Computed values

Crystal, Space group, Case, measured, Method, Remark, Result
Ho2Be2SiO7, P-421m, -, volume = 10.52 Å³/atom (diffraction), r2SCAN, -, volume 10 Å³ per atom
Ba2Ag2Te3, #12, -, -, "the study of doping limits (r2SCAN, against HSE06's band edges)", -, n-type doping limit below the conduction-band bottom 0.94 eV; p-type doping limit above the valence-band top 0.18 eV; lower doping limit 0.18 eV
Sm3InS6, #58, -, volume = 21.95 Å³/atom (diffraction), r2SCAN, -, volume 22 Å³ per atom
Ruddlesden–Popper Sr3Sn2O7, #36, -, -, "a search for hops corrected in HSE06 (with a learned potential, which alone relaxed some or all structures)", -, "migration barrier for interstitial H along the easiest path, by HSE06 0.378 eV"
Ti5TaC5, #12, -, -, r2SCAN, -, density 6.45 g/cm³; energy above competing phases 26 meV/atom; cohesive energy 7.25 eV/atom; states at Fermi level 0.34 per eV per atom
Ti4O (0001) surface, #148, slab: large, -, RPBE, -, adsorption energy of CO by RPBE -2.987 eV
Li2CdGeSe4, #31, -, -, r2SCAN+rVV10, -, bulk modulus 37 GPa
Gd2ZrO5, #63, -, -, r2SCAN, -, formation energy -3.7 eV per atom
Sc2BiSe, #194, -, -, r2SCAN+rVV10, -, bulk modulus 76 GPa
CeThN2, R-3m, -, -, r2SCAN, the magnetic order is undecided, net magnetic moment 0.0 μB per atom
MgB2C2, #72, -, -, r2SCAN, -, volume 9 Å³ per atom
ZnSc2O4, Fd-3m, -, -, r2SCAN, -, formation energy -3.2 eV per atom
BaZnPF (102) surface, #129, -, -, r2SCAN, -, surface energy 0.5 J/m²
BaGeTeO6, #188, "neutral O vacancy defect, oxygen-rich environment", -, HSE06, -, formation energy 2.8 eV
ScSbS3 (001) surface, #62, -, -, r2SCAN, -, ionization potential 6.0 eV
TiW2Re (221) surface, #216, -, -, r2SCAN, -, surface energy 3.6 J/m²
LaNi2Rh3, P6/mmm, "(30-31) surface, no spin", -, r2SCAN, -, surface energy 2.0 J/m²
Ag8BiRh7S16, #8, -, -, HSEsol, -, calculated band gap with spin-orbit coupling 0.54 eV; density 6.15 g/cm³; energy above competing phases 41 meV/atom
Sr2Ti6O13 (20-1) surface, #12, -, -, r2SCAN+U, -, adsorption energy of NH3 on a metal or metalloid ion -1.34 eV
Sr2Cu2HfS5 (10-1) surface, #12, -, -, r2SCAN, -, surface energy 0.3 J/m²
Pb2VO2(SeO3)2Cl, #4, -, -, HSE06, -, calculated least direct gap 2.63 eV
Zn7P10, Fdd2, -, -, HSE06, -, calculated least direct gap 2.31 eV
Cu2GeTe2Se, Imm2, neutral Te vacancy, -, r2SCAN+rVV10, -, change of the net moment by a vacancy 0.00 μB
ScFe2SiC (110) surface, #63, -, -, r2SCAN, -, surface energy 2.3 J/m²